tetragonal CrOsHgZn (P4mm), at 8 GPa by DFT-PBEsol => atomic volume 15 Å³ per atom
orthorhombic CaPbTi₂O₆ (Pmm2) by DFT-PBEsol => atomic volume 13 Å³ per atom
Fe2Ni2N (P4/mmm), +1.2% biaxial strain in the (001) plane by MACE-MPA-0 (machine-learned potential) => atomic volume 11 Å³ per atom
cubic PrCo₄P₁₂ (Im3̄) by DFT-PBE => atomic volume 14 Å³ per atom
hexagonal BaNbIr₆Si₄ (P6/mmm) by DFT-PBEsol => atomic volume 16 Å³ per atom
tetragonal Y₂ScAlO₆ (P4/mmm), at 10 GPa by PET-OMAD-S (machine-learned potential) => atomic volume 11 Å³ per atom
tetragonal SrSnBi₂ (I4/mmm), +1.6% uniaxial strain along [110] by BLYP (remark: doubtful: it relaxed to a cell whose proportions differ from the given one's by over 8%) => atomic volume 38 Å³ per atom
rhombohedral TaNbV₃Mn (R3m) by PET-MAD-S 1.6 (machine-learned potential) => atomic volume 15 Å³ per atom
cubic Pt₃Au (Pm3̄m) by DFT-PBEsol => atomic volume 15 Å³ per atom
trigonal MgHgSe₂ (P3m1), -2.25% uniaxial strain along [1-100] by SevenNet-l3i5 (machine-learned potential) => atomic volume 29 Å³ per atom
cubic K₃ScI₆ (Fm3̄m) by DFT-PBE => atomic volume 48 Å³ per atom
hcp Ni (P6₃/mmc) by DFT-PBEsol => atomic volume 11 Å³ per atom [lab value: Ni (Fm-3m): volume 10.94 Å³/atom (diffraction)]
hexagonal Ir₅B₄ (P6₃/mmc) by DFT-PBEsol => atomic volume 11 Å³ per atom
orthorhombic Ag₅CuSn₂ (Pmm2), -1.5% uniaxial strain along [100] by SevenNet-l3i5 (machine-learned potential) => atomic volume 19 Å³ per atom
wurtzite ZnS, +2.25% uniaxial strain along [0001] by DFT (LDA) => atomic volume 19 Å³ per atom [lab value: unstrained ZnS (P63mc): volume 19.81 Å³/atom (diffraction)]
trigonal CSi₇ (P3m1), at 1.5 GPa by DFT-PBEsol => atomic volume 17 Å³ per atom